Simulation summary

Q: What does MACE-MPA-0 (machine-learned potential) give for a neutral vacant Te site (Vac_Te) (site 4 of 5) in Hg7ZnTe8 (space group Amm2) (32-atom cell, from the pure elements)?
A: The energy of formation is 1.27 eV.

Q: What does r²SCAN+D3(BJ) give for a W atom occupying a Si lattice site (W_Si) in wurtz-stannite MgCu2SiSe4 (25% W)?
A: The net spin magnetization integrated over the cell is 2 μ_B and the largest on-site spin moment is 1.233 μ_B.

Task: estimate the MACE-MPA-0 (machine-learned potential) result for ZrSnO4 (space group I-4m2).
Answer: average volume per atom 14.7 A^3/atom

Task: estimate the DFT-PBEsol result for the (11-20) surface of In3AlN4 (space group R-3m) (4.8 Å film) (remark: doubtful).
Answer: work function Φ 4.56 eV

Q: What does DFT-r2SCAN give for Ca2RuSi2 (space group C2/m)?
A: The closest atom–atom distance is 2.363 Å.

Task: estimate the r²SCAN+SOC result for Zr2Mo3Ge4 (space group P2_1/c).
Answer: D(E) averaged from about 0.4 eV below to about 0.4 eV above E_F 0.612 states/eV per atom

Q: What does DFT-PBEsol give for a (100) surface slab of BaMgAu2Zn (about 9 Å thick, with Cd for the outermost Au)?
A: The average nearest-neighbor distance ⟨d_NN⟩ is 2.801 Å, the distance between the outermost atomic planes is 7.002 Å and the distance from a substituted site to the nearest host atom in the film is 2.682 Å.

Q: What does BEEF-vdW give for the (010) surface of Mg2ScSn3 (space group Cmmm) (7.1 Å film)?
A: The surface energy γ is 0.48 J/m2.

Task: estimate the DFT (LDA) result for a Pt atom occupying a Ca lattice site (Pt_Ca) in infinite-layer CaCuO2 (1 in 8).
Answer: D(E) averaged from about 0.4 eV below to about 0.4 eV above E_F 0.314 states/eV per atom

Task: estimate the DFT-HSE06 result for a P atom occupying a S lattice site (P_S) (site 1 of 3) in BeLa3AlS7 (space group P6_3) (1 in 28) (remark: doubtful: it includes the strain energy of another functional's geometry).
Answer: substitution energy E_sub 3.42 eV

Q: What does Stillinger-Weber (force field) give for Zn3S2Te (space group Imm2)?
A: The K_0 is 88 GPa.

Task: estimate the r²SCAN+D3(BJ) result for UB2O6 (space group C2/c).
Answer: formation enthalpy -2.87 eV atom⁻¹
Experimentally, UB2O6 (C2/c) has a formation enthalpy of -2.928 eV/atom (298.15 K, reaction calorimetry).

Q: What does MS-B86bl give for a neutral Rh vacancy in Sr3Rh2Cu (space group R-3c) (24-atom cell, from the pure elements) (remark: doubtful: it includes the strain energy of another functional's geometry)?
A: The energy of formation is 0.40 eV.

Q: What does HSEsol give for Ba2LaIrO6 (space group R-3)?
A: The D(E) averaged from about 0.4 eV below to about 0.4 eV above E_F is 0.018 states/eV per atom and the largest on-site spin moment is 1.063 μ_B.

Task: estimate the DFT-HSE06 result for a Cu atom occupying a Pt lattice site (Cu_Pt) (12-fold site) in CaPt7Bi2P2 (space group I4/mmm) (1 in 14).
Answer: D(E) averaged from about 0.4 eV below to about 0.4 eV above E_F 0.294 states/eV per atom

Task: estimate the SevenNet-0 (machine-learned potential) result for a two-dimensional crystal of OsTlOCl4 (space group C2/m) (1 layer) (remark: doubtful: it includes the strain energy of another functional's geometry).
Answer: formation enthalpy -0.91 eV atom⁻¹